Calculated properties

At the r²SCAN level, AgPtIrO6 in P-31c, #163 shows a u_rms of Ag along c at 298 K of 0.097 angstrom, a square root of the mean-square displacement (MSD) of Ag along an axis normal to c at 298 K of 0.082 angstrom, a u_rms of Pt along c at 298 K of 0.088 angstrom, a square root of the mean-square displacement (MSD) of Pt along an axis normal to c at 298 K of 0.065 angstrom, a u_rms of Ir along c at 298 K of 0.089 angstrom and a square root of the mean-square displacement (MSD) of Ir along an axis normal to c at 298 K of 0.065 angstrom.
According to r²SCAN, half-Heusler MgPdSb in F-43m has a highest phonon frequency ω_max of 232 cm⁻¹, an average phonon frequency of 150 cm⁻¹, a Debye temperature from the mean lattice vibrational frequency of 288 K, a maximum phonon gap of 62 cm⁻¹, a ZPVE of 27.9 meV atom⁻¹ and a constant-volume specific heat capacity at 298 K of 0.282 J/g·K. In the lab, it shows a Debye temperature of 282 K (polycrystal, calorimetric, low-temperature heat capacity).
According to r²SCAN, Sr4(CN2)N2 in Pnma has a highest infrared-active longitudinal optical mode frequency of 2059 cm⁻¹.
At the HSE06 + spin-orbit coupling level, p-type transport in MgMo2O7 in P2_1/c, #14 (remark: The holes are so heavy that they may hop rather than move in bands, which the calculation assumes) shows a Seebeck coefficient at 300 K and a carrier concentration of 1e+18 cm⁻³ of 776 uV/K, a Seebeck coefficient at 300 K and a carrier concentration of 1e+19 cm⁻³ of 577 uV/K, a Seebeck coefficient at 300 K and a carrier concentration of 1e+20 cm⁻³ of 379 uV/K and a Seebeck coefficient at 300 K and a carrier concentration of 1e+21 cm⁻³ of 177 uV/K.
According to HSE, BaAgSF in P4/nmm has an ε_inf of 4.51, a refractive index of 2.12, an optical birefringence of 0.220, a below-gap reflectance of 0.129 and an optical polarizability of 10.9 Å³ per formula unit.
At the r²SCAN level, BaZn2(BO3)2 in P2_12_12_1, #19 shows an average linear thermal expansion coefficient at 1000 K of 9.5 ppm/K and an average linear thermal expansion coefficient at 1300 K of 9.6 ppm/K.
At the r²SCAN level, K2PdF6 in P-3m1, #164 (remark: without LO-TO splitting) shows a highest phonon wavenumber at q = 0 (without LO–TO splitting) of 591 cm⁻¹.
At the r²SCAN+rVV10 and r²SCAN level, BaAg2GeSeS3 in P1 shows a position of the strongest infrared absorption band of 387 cm⁻¹, an infrared intensity IIR of the strongest IR-active phonon of 343 km/mol, a total integrated IR intensity of 1825 km/mol and a highest infrared-active longitudinal optical mode frequency of 407 cm⁻¹.
At the r²SCAN+rVV10 level, Cs3Sc2Cl9 in R-3c, #167 (at 300 K) shows a phonon thermal conductivity along the a axis of 0.60 W m-1 K-1, a phonon thermal conductivity along b of 0.60 W m-1 K-1 and a lattice thermal conductivity κl in the c direction of 0.65 W m-1 K-1.
At the r²SCAN + spin-orbit coupling level, p-type transport in BaZnSn in P6_3/mmc, #194 (remark: The undoped crystal's own electrons and holes change the coefficient by 10 μV/K or more up to 10²⁰ per cm³ at 300 K, up to 10²⁰ at 600 K and up to 10²¹ at 900 K, and the second set's often at heavier doping and lower temperature too. Those values, of which some even have their sign reversed, hang on the overlap, and on giving electrons and holes the same relaxation time. r2SCAN can close a real gap) shows a peak relaxation-time-normalized power factor at 300 K of 1.1 ×10¹⁰ W/(m K² s), a peak relaxation-time-normalized power factor at 600 K of 4.5 ×10¹⁰ W/(m K² s) and a peak relaxation-time-normalized power factor at 900 K of 8.7 ×10¹⁰ W/(m K² s).
At the r²SCAN level, SrCaTi2Ge2O10 in P21 shows an elastic constant C44 of 32.0 GPa, an elastic constant C55 of 77.9 GPa, an elastic constant C66 of 55.0 GPa, an elastic constant C15 of 48.2 GPa, an elastic constant C25 of 11.5 GPa and an elastic constant C35 of 5.2 GPa.
At the r²SCAN level, Li6Sr3Nb2O11 in Pmma, #51 shows an rms vibrational amplitude of Li in the a direction at 298 K of 0.130 angstrom, an rms displacement of Li along the b axis at 298 K of 0.099 angstrom, a u_rms of Li along c at 298 K of 0.108 angstrom, an rms vibrational amplitude of Sr in the a direction at 298 K of 0.076 angstrom, an rms displacement of Sr along the b axis at 298 K of 0.080 angstrom and a u_rms of Sr along c at 298 K of 0.075 angstrom.